First-principles data

compound & symmetry & system & functional & remark & result & measured \\
\hline
FePt$_3$Pd$_{12}$ & P4/mmm, tetragonal & - & r2SCAN & - & density of states within about 0.4 eV of the Fermi energy 1.192 states/eV per atom; spin polarization ratio near the Fermi energy -20.85 %; highest spin moment of any atom 3.501 μ_B & - \\
CrHgTe4 & P2/m & - & mTASK & - & density of states within about 0.4 eV of the Fermi energy 0.351 states/eV per atom; highest spin moment of any atom 3.498 μ_B & - \\
CuInSnTe$_4$ & Imma, orthorhombic & - & r2SCAN & - & density of states within about 0.4 eV of the Fermi energy 0.420 states/eV per atom & - \\
Ni$_5$Cu$_3$In$_4$ & P3m1, trigonal & - & r2SCAN-L & - & density of states within about 0.4 eV of the Fermi energy 0.575 states/eV per atom & - \\
PtIr$_5$Al$_6$ & Cmmm, orthorhombic & - & PBEsol & - & density of states within about 0.4 eV of the Fermi energy 0.249 states/eV per atom & - \\
Co₂Mn₂Y & I4/mmm & biaxially strained by -0.5% in the (110) plane & PBEsol & doubtful & density of states within about 0.4 eV of the Fermi energy 0.959 states/eV per atom; highest spin moment of any atom 2.494 μ_B; strain energy 0.617 meV per atom; direction-averaged in-plane stress σ$_{ip}$ (positive for tension) -1.157 GPa & - \\
Ti$_5$CrMn$_6$ & Immm, orthorhombic & external pressure of 5 GPa & PBEsol & - & density of states within about 0.4 eV of the Fermi energy 0.902 states/eV per atom & - \\
CrGeAl$_2$ & I4/mmm, tetragonal & +1.8% [100]/[001] shear strain & MS-B86bl & - & density of states within about 0.4 eV of the Fermi energy 0.454 states/eV per atom; highest spin moment of any atom 2.516 μ_B & - \\
Mn$_2$Ga$_5$ & P4/mbm, tetragonal & (001) biaxial strain, ε = -3% & HSE06 & - & density of states within about 0.4 eV of the Fermi energy 0.335 states/eV per atom; spin polarization ratio near the Fermi energy -14.14 %; highest spin moment of any atom 3.575 μ_B & unstrained Mn2Ga5 (P4/mbm): ordered moment = 1.777 μB (for Mn, neutron diffraction) \\
PdAgCuO$_4$ & Imma, orthorhombic & (001) biaxial strain, ε = -1% & r2SCAN & - & density of states within about 0.4 eV of the Fermi energy 0.425 states/eV per atom; strain energy 1.152 meV per atom; direction-averaged in-plane stress σ$_{ip}$ (positive for tension) -1.400 GPa & - \\
Sr$_4$Ni$_3$PdIn$_4$ & Pm, monoclinic & (010) biaxial strain, ε = +1% & r2SCAN & - & density of states within about 0.4 eV of the Fermi energy 0.603 states/eV per atom; direction-averaged in-plane stress σ$_{ip}$ (positive for tension) 0.667 GPa & - \\
Hf$_7$P$_3$ & P6$_3$mc, hexagonal & - & rev-vdW-DF2 & - & density of states within about 0.4 eV of the Fermi energy 0.775 states/eV per atom & - \\
Ge$_3$Sn$_8$C & P3m1, trigonal & (0001) biaxial strain, ε = -1.5% & MS2 & - & density of states within about 0.4 eV of the Fermi energy 0.175 states/eV per atom & - \\
PdPt$_3$Se$_8$ & R$\bar{3}$, rhombohedral & +2.4% (0001) biaxial strain, out-of-plane dimension fixed & v2-sregTM & - & density of states within about 0.4 eV of the Fermi energy 0.664 states/eV per atom & - \\
CoNi$_{12}$Au$_3$ & P4/mmm, tetragonal & - & HSE06 & doubtful: the cell isn't fully relaxed & density of states within about 0.4 eV of the Fermi energy 0.312 states/eV per atom; spin polarization ratio near the Fermi energy -41.39 %; highest spin moment of any atom 2.133 μ_B & - \\
MgPd2Zn & Fm-3m & - & LDA & doubtful: the k-mesh, or the interpolation on it, may be too coarse & density of states within about 0.4 eV of the Fermi energy 0.342 states/eV per atom & - \\